Calculated properties

Na2Cu2ZrTe4 (C2/m) was studied in MACE-MPA-0 (machine-learned potential), where its frequency of the lowest Γ-point optical mode (negative values denote imaginary frequencies) equals 36.37 cm⁻¹.

HfZr2Au (P4/mmm) was studied in DFT (r2SCAN), where its frequency of the lowest Γ-point optical mode (negative values denote imaginary frequencies) equals 71.85 cm⁻¹.

Sc2Rh6B (Fm-3m) was studied in DFT (LDA), where its volume equals 14 A^3/atom.

Within DFT (r2SCAN), InZr2Ti (P4/mmm) is found to have a DOS within ~0.2 eV of E_F of 0.921 states/eV per atom, a Fermi velocity averaged over the Fermi surface of 2.961 10⁵ m/s, an isotropically averaged Drude plasma energy of 4.190 eV, an ab-plane unscreened plasma frequency of 4.353 eV, a Drude plasma energy ħω_p along the c axis of 3.843 eV and a direction-averaged resistivity scaling figure of merit (ρ_0λ) of 12.06 10⁻¹⁶ Ω m².

ZrNbAl6 (C2/m) was studied in TM, where its DOS within ~0.2 eV of E_F equals 0.286 states/eV per atom.

Zn3Al2S5Se (R3) (biaxially strained by -0.5% in the (0001) plane) was studied in DFT (r2SCAN), where its E_strained − E_unstrained equals 0.349 meV per atom and its average in-plane stress (σ_xx + σ_yy)/2 (tensile > 0) equals -0.536 GPa.

M-type LuTaO4 (C2/c) (-1.5% strain along [001], no Poisson relaxation) was studied in DFT (r2SCAN), where its frequency of the lowest Γ-point optical mode (negative values denote imaginary frequencies) equals 105.8 cm⁻¹, its average high-frequency dielectric constant equals 4.425 and its mean long-wavelength refractive index equals 2.103. Experiment gives unstrained LuTaO4 (M'-type fergusonite, P2/a, P2/c) an electronic permittivity of 4.18 (ceramic, 300 K, infrared reflectivity fit).

CaMgTe2 (Cmcm) was studied in LMBJ, where its theoretical bandgap energy equals 2.3 eV.